Computed values

GGA-PBEsol run on Ba2CoSbO6 [C2/c] finished: largest atomic magnetic moment = 2.56 Bohr magnetons, μ0M = 0.00 T, spin polarization ratio at the Fermi energy (absolute value) = 0.0 %, energy change from FM to the most stable non-FM ordering = -82 meV per magnetic atom
r²SCAN run on AuScO2 [P63/mmc] finished: mass density = 8.24 g/cm3, decomposition energy (negative if stable) = 12 meV per atom, crystal binding energy relative to isolated atoms = 5.71 eV atom⁻¹
r2SCAN+rVV10 run on ordered InTe0.5S0.5 [Pmn21] finished: mass density = 5.71 g/cm3, crystal binding energy relative to isolated atoms = 3.23 eV atom⁻¹
r²SCAN run on LiScU2O8 [C2/m] finished: mass density = 7.11 g/cm3, decomposition energy (negative if stable) = 12 meV per atom, crystal binding energy relative to isolated atoms = 6.55 eV atom⁻¹
rev-vdW-DF2 run on N2IO6Br [P1] finished: net magnetic moment μ = 0.00 μ_B/atom
PBEsol+DMFT at 600 K, paramagnetic run on BaLaTi2O5 [P4/mmm] finished: DMFT mass enhancement = 1.4, DMFT Sommerfeld coefficient per mole of formula units = 12.7 mJ/(mol K²), largest equal-time local moment along one axis in DMFT = 1.33 Bohr magnetons, maximum single-axis long-lived local moment of the paramagnetic phase from DMFT = 0.2 Bohr magnetons, DMFT gap in the paramagnetic phase = 0.0 eV
r2SCAN+U run on CrVMo2O6 [P1] finished: V/N = 11.0 Å3/atom
r²SCAN run on Cs4Ni3IrO8 [Amm2] (remark: the magnetic order is undecided) finished: largest atomic magnetic moment = 1.13 Bohr magnetons, μ0M = 0.03 T, energy change from FM to the most stable non-FM ordering = -3 meV per magnetic atom
GGA-PBE run on LuYO3 [R-3] finished: net magnetic moment μ = 0.00 μ_B/atom
r²SCAN run on HfZr2TaAl3 [P-6m2] finished: V/N = 18.6 Å3/atom
r²SCAN run on CuAuF5 [P-1] finished: largest atomic magnetic moment = 0.75 Bohr magnetons, μ0M = 0.00 T
r2SCAN+rVV10 run on MnS2 [Pnnm] finished: maximum altermagnetic splitting ΔE_max = 0.44 eV, mean altermagnetic spin-splitting energy ⟨ΔE⟩ = 0.081 eV, energy gain of the most stable altermagnetic configuration over the lowest non-altermagnetic one = 28.5 meV per magnetic atom
r²SCAN run on Rb2LiScSb2 [Pccm] finished: mass density = 3.71 g/cm3, decomposition energy (negative if stable) = -52 meV per atom, crystal binding energy relative to isolated atoms = 2.89 eV atom⁻¹
r²SCAN run on ScBO3 [P6322] finished: E_form = -3.23 eV atom⁻¹
r2SCAN+rVV10 run on LiF finished: V/N = 7.8 Å3/atom [experimental value: volume 8.17 Å³/atom (diffraction)]
GGA-PBE run on TbGa [Cmcm] finished: bulk modulus B0 = 66 GPa
r²SCAN run on Sc2RuAu [Fm-3m] finished: E_form = -0.71 eV atom⁻¹
r²SCAN run on MgZrPd2 [Fm-3m] finished: net magnetic moment μ = 0.00 μ_B/atom
r2SCAN+rVV10 run on RbY2CuS6 [C2/m] finished: V/N = 23.0 Å3/atom
r²SCAN run on pyrite-type SiP2 [Pa-3] finished: E_form = -0.14 eV atom⁻¹
r2SCAN+rVV10 run on SbAs [Imm2] finished: V/N = 25.6 Å3/atom [experimental value: SbAs (R-3m): volume 25.35 Å³/atom (diffraction)]
r2SCAN+rVV10 run on Ra7SrO8 [P4/mmm] finished: bulk modulus B0 = 70 GPa
r2SCAN+rVV10 run on TlSbO3 [P-31m] finished: E_form = -1.40 eV atom⁻¹
r2SCAN+rVV10 run on Li2SnSe3 [P6322] finished: mass density = 5.08 g/cm3, decomposition energy (negative if stable) = 88 meV per atom, crystal binding energy relative to isolated atoms = 3.33 eV atom⁻¹, N(EF) = 0.11 per eV per atom [experimental value: Li2SnSe3 (monoclinic): density 4.078 g/cm³ (single crystal, calculated from X-ray cell)]